At the AM05 level, CdMn2SnO6 (R3) shows a largest local spin magnetic moment μ$_{spin}$ of 3.962 μ_B.
When Ti (P63/mmc) is measured, the C13 is 69 GPa (hcp alpha, single crystal, ultrasonic), the C33 is 180.7 GPa (single crystal), the C44 is 46.7 GPa (hcp), the Poisson's ratio is 0.31 (polycrystal, 298 K, typical value, isotropic), the longitudinal speed of sound is 6130 m/s (293 K) and the transverse speed of sound is 3.1 km/s (iodide titanium crystal bar). At the DFT-PBEsol level, α-Ti (P6$_{3}$/mmc) shows a single-crystal elastic constant C13 of 82.42 GPa, a single-crystal elastic constant C33 of 199.3 GPa, a single-crystal elastic constant C44 of 41.87 GPa, a polycrystalline Poisson's ratio ν (Hill average) of 0.332, a longitudinal sound velocity v$_{l}$ (polycrystalline) of 6.150 km/s and an aggregate shear-wave velocity V$_{S}$ of 3.086 km/s.
When PbO (litharge (red), P4/nmm) is measured, the formation enthalpy is -219 kJ/mol, or -1.135 eV/atom (298.15 K). At the DFT-PBE level, cubic PbO (Fm-3m) shows a formation energy from the elements of -1.06 eV per atom.
At the r²SCAN+rVV10 level, Al4P3N (Amm2) (remark: doubtful: it includes the strain energy of another functional's geometry) shows a formation energy from the elements of -0.74 eV per atom.
At the MACE-MPA-0 (machine-learned potential) level, orthorhombic Al$_{4}$Cu$_{2}$CoIr (Cmm2) shows a formation energy from the elements of -0.53 eV per atom.
Measurements on RbFeCl3 (P63/mmc) find an ordered moment of 2 μB (for Fe, 1.6 K, neutron powder diffraction). According to DFT (LDA), RbFeCl3 (P63/mmc) has an electronic density of states near the Fermi level (within about 0.2 eV) of 1.158 states/eV per atom, an electron spin polarization in an energy window around E$_{F}$ of -100 % and a largest local spin magnetic moment μ$_{spin}$ of 3.413 μ_B.
According to optB88-vdW, rhombohedral MoW$_{3}$ (R-3m) (+2% biaxial strain in the (0001) plane, other dimensions held) has an electronic density of states near the Fermi level (within about 0.2 eV) of 0.525 states/eV per atom and a mean carrier speed at the Fermi energy of 7.442 10⁵ m/s.
At the DFT-PBEsol level, L11 AgPt (R-3m) shows a longitudinal sound velocity v$_{l}$ (polycrystalline) of 4.223 km/s, an aggregate shear-wave velocity V$_{S}$ of 2.023 km/s and a θ$_{D}$^el of 271.2 K.
At the Tersoff (force field) level, wurtzite GaAs (-2.4% uniaxial strain along [1-100], other dimensions held) shows an E$_{strain}$ of 5.337 meV atom⁻¹ and a longitudinal stress in uniaxial tension (+) or compression (−) of -3.213 GPa.
Experiment gives Sc2O3 (Ia-3) at ambient pressure a band gap of 6.0 eV (approximate). At the hybrid DFT (HSE06) level, rhombohedral Sc$_{2}$O$_{3}$ (R-3c) (at 6 GPa) shows a computed bandgap energy of 6.14 eV.
At the hybrid DFT (HSE06) level, a sheet of SnGeS4 shows a CBM depth below vacuum of 5.37 eV.
At the DFT-PBE level, Pd6Li6Zn2SnGe (Fmm2) shows a formation energy from the elements of -0.43 eV per atom.
According to PET-OMAD-S (machine-learned potential), Li2BiNbO6 (R-3) has a shear modulus (VRH average) of 72.46 GPa, a polycrystalline Young's modulus (Hill) of 180.7 GPa, a single-crystal elastic constant C11 of 209.9 GPa, a single-crystal elastic constant C12 of 48.11 GPa, a single-crystal elastic constant C13 of 88.22 GPa and a single-crystal elastic constant C33 of 207.2 GPa.
According to DFT-PBE, tetragonal CuBa$_{2}$Tl$_{2}$O$_{6}$ (I4/mmm) (+2.25% biaxial strain in the (100) plane) (remark: doubtful) has a lattice strain perpendicular to the (100) planes of -1.532 %.
At the DFT-PBEsol level, Cs2NaAgF6 (Fm-3m) shows a volume of 17.2 Å^3/atom.
At the PBE+D3(BJ) level, Bi2Te2Se (R3m) (-1.6% uniaxial strain along [1-100]) shows a volume of 31.5 Å^3/atom.
At the DFT (r2SCAN) level, tetragonal Mo$_{3}$Nb (P4/mmm) shows an electronic density of states near the Fermi level (within about 0.2 eV) of 0.451 states/eV per atom and a mean carrier speed at the Fermi energy of 7.755 10⁵ m/s.
At the DFT-PBE level, a free-standing 2D crystal of Sn$_{2}$NBr (+0.8% uniaxial strain in its plane, at right angles to a shortest lattice vector) shows a CBM depth below vacuum of 4.74 eV.
According to HSE03, monoclinic AlSc$_{4}$N$_{5}$ (C2/m) has a computed bandgap energy of 1.02 eV.
According to DFT (LDA), cubic VCeO$_{3}$ (Pm-3m) has an electronic density of states near the Fermi level (within about 0.2 eV) of 1.678 states/eV per atom, an electron spin polarization in an energy window around E$_{F}$ of 69.06 % and a largest local spin magnetic moment μ$_{spin}$ of 0.905 μ_B.
At the DFT-PBEsol level, orthorhombic ZnCd$_{2}$NiMg$_{2}$ (F222) (-1% uniaxial strain along [100]) shows a volume of 17.4 Å^3/atom.
According to DFT-PBE, α-LiBO$_{2}$ (at 6 GPa) (remark: doubtful) has a direction-averaged hole mass m$_{h}$ (harmonic mean) of 2.394 m_0.
At the DFT-PBEsol level, tetragonal SiGeO$_{4}$ (I4$_{1}$md) (+1% uniaxial strain along [001]) shows an E$_{strain}$ of 1.353 meV atom⁻¹ and a longitudinal stress in uniaxial tension (+) or compression (−) of 4.903 GPa.
At the r²SCANh level, Pd3Nb2Se8 (Pbam) shows a computed minimum direct band gap of 1.224 eV.
At the PET-OMAD-S (machine-learned potential) level, Hg4SSe2Te (P3m1) shows a volume of 29.3 Å^3/atom.
According to MACE-MPA-0 (machine-learned potential), orthorhombic Sn$_{2}$PdAg$_{5}$ (Pmm2) has a volume of 18.9 Å^3/atom.
According to DFT (LDA), rhombohedral InZnPS (R3m) has an effective mass of electrons of 0.11 m_0.
At the PET-OMAD-S (machine-learned potential) level, ZrTaGe2 (Pmmm) shows a volume of 17.5 Å^3/atom.
At the DFT-PBE level, Ag2PdSn (Pm) (+2% biaxial strain in the (001) plane) shows a volume of 18.6 Å^3/atom.
According to DFT-PBEsol, a free-standing 2D crystal of GeSb$_{2}$SeTe$_{3}$ (+1% uniaxial strain along a shortest lattice vector, other dimensions held) has an E$_{strain}$ of 0.466 meV atom⁻¹ and a σ$_{2D}$ (uniaxial, tensile positive) of 0.928 N/m.
According to WC, Pb3S2Se (I4/mmm) (+2.4% biaxial strain in the (001) plane, other dimensions held) has a direction-averaged hole mass m$_{h}$ (harmonic mean) of 0.159 m_0.
According to PBE+D3(BJ), trigonal WTaSSe$_{3}$ (P3m1) (+1.5% biaxial strain in the (0001) plane) has a volume of 20.4 Å^3/atom.